TlHgInCl<sub>6</sub> (space group P312) by DD-r2SCANH → calculated E<sub>g</sub> 5.2 eV
Sr<sub>2</sub>AlNbO<sub>6</sub> (space group P4/mmm) by SCAN+rVV10 → effective mass of electrons 0.43 m0
SnS (space group Pnma), -1.2% strain applied along the [001] axis by CHGNet 0.3.0 (machine-learned potential) (remark: doubtful: it relaxed to a cell whose proportions differ from the given one's by over 8%) → ΔE vs. the undeformed cell 0.120 meV atom⁻¹, tension-positive uniaxial stress -0.118 GPa
Ti<sub>4</sub>IrRh<sub>3</sub>Sb<sub>4</sub> (space group P-43m) by DFT-LDA → directionally averaged hole effective mass (harmonic mean) 0.661 m0
TiIn (space group Pmma) by r2SCAN meta-GGA (remark: without LO-TO splitting) → highest phonon wavenumber at q = 0 (without LO–TO splitting) 225 cm-1
Ba<sub>2</sub>P (space group Fm-3m) by DFT (PBEsol) → bulk modulus 33 GPa
KICl<sub>2</sub> (space group P6<sub>3</sub>/mmc) by SCAN+rVV10 → effective mass of electrons 0.87 m0
PbRuTeO<sub>6</sub> (space group P312), biaxial ε<sub>∥</sub> = -2%, (0001) plane by SevenNet-0 (machine-learned potential) → average volume per atom 14 Å³/atom
Cu<sub>3</sub>Sn (space group P6<sub>3</sub>/mmc) by DFT (PBEsol) → average volume per atom 14 Å³/atom; vs expt.: Cu3Sn (Cmcm): volume = 14.27 Å³/atom (293 K, diffraction)
Ga<sub>2</sub>Al<sub>5</sub>As<sub>2</sub>Sb<sub>5</sub> (space group R3m) by MACE-MPA-0 (machine-learned potential) → average volume per atom 28 Å³/atom
Fe<sub>2</sub>RuCd<sub>3</sub> (space group P4/mmm) by HSE06 hybrid DFT → ΔH<sub>f</sub> 0.3 eV per atom
SrGe<sub>4</sub>O<sub>9</sub> (space group C2) by r2SCAN meta-GGA → effective mass of electrons 0.35 m0
Mo<sub>2</sub>TiTe<sub>6</sub> (space group C2/m) by rev-vdW-DF2 (remark: doubtful) → N(E) within ~0.2 eV of E<sub>F</sub> 0.414 states/eV per atom
Sc<sub>4</sub>Pd<sub>3</sub>PtBi<sub>4</sub> (space group P-43m), lattice fixed to that of Gd<sub>4</sub>Pd<sub>3</sub>PtBi<sub>4</sub> by PBEsol+DMFT → largest long-lived d-shell local moment in the paramagnetic state 0.021 μB, max. instantaneous d moment 0.695 μB
beta-Mg<sub>2</sub>Si, -1% strain applied along the [111] axis by vdW-DF-C09 → ΔE vs. the undeformed cell 0.754 meV atom⁻¹, tension-positive uniaxial stress -1.115 GPa
hexagonal CdTe, +0.5% strain applied along the [0001] axis by optB88-vdW → ΔE vs. the undeformed cell 0.138 meV atom⁻¹, tension-positive uniaxial stress 0.243 GPa
PbWF<sub>6</sub> (space group Fm-3m), lattice fixed to that of CaWF<sub>6</sub> by PET-MAD-S 1.6 (machine-learned potential) → lowest optical phonon frequency at Γ (imaginary shown as negative) -113.4 cm-1
La<sub>2</sub>CuAu (space group Amm2) by DFT (PBEsol) → average volume per atom 25 Å³/atom
PtS (space group P42/mmc) by rev-vdW-DF2 (remark: without LO-TO splitting) → highest phonon wavenumber at q = 0 (without LO–TO splitting) 463 cm-1
fluorite-type PtIn<sub>2</sub>, biaxial ε<sub>∥</sub> = +2.4%, (111) plane by LAK (remark: doubtful) → ΔE vs. the undeformed cell 9.307 meV atom⁻¹
YNi<sub>4</sub>Si (space group Cmmm) by MACE-MPA-0 (machine-learned potential) (remark: without LO-TO splitting) → highest phonon wavenumber at q = 0 (without LO–TO splitting) 366 cm-1
RbK2P (space group Fm-3m) by r2SCAN+D3(BJ) → directionally averaged hole effective mass (harmonic mean) 1.143 m0
Pb2Sn2Se2TeS (space group Cm), -0.8% uniaxial strain along [010] by HSE06 hybrid DFT → calculated minimum direct energy gap 0.574 eV, ΔE vs. the undeformed cell 0.303 meV atom⁻¹, tension-positive uniaxial stress -0.434 GPa
Fe2Pd4CuPt (space group Cmmm) by EAM (force field) → lowest optical phonon frequency at Γ (imaginary shown as negative) 59.57 cm-1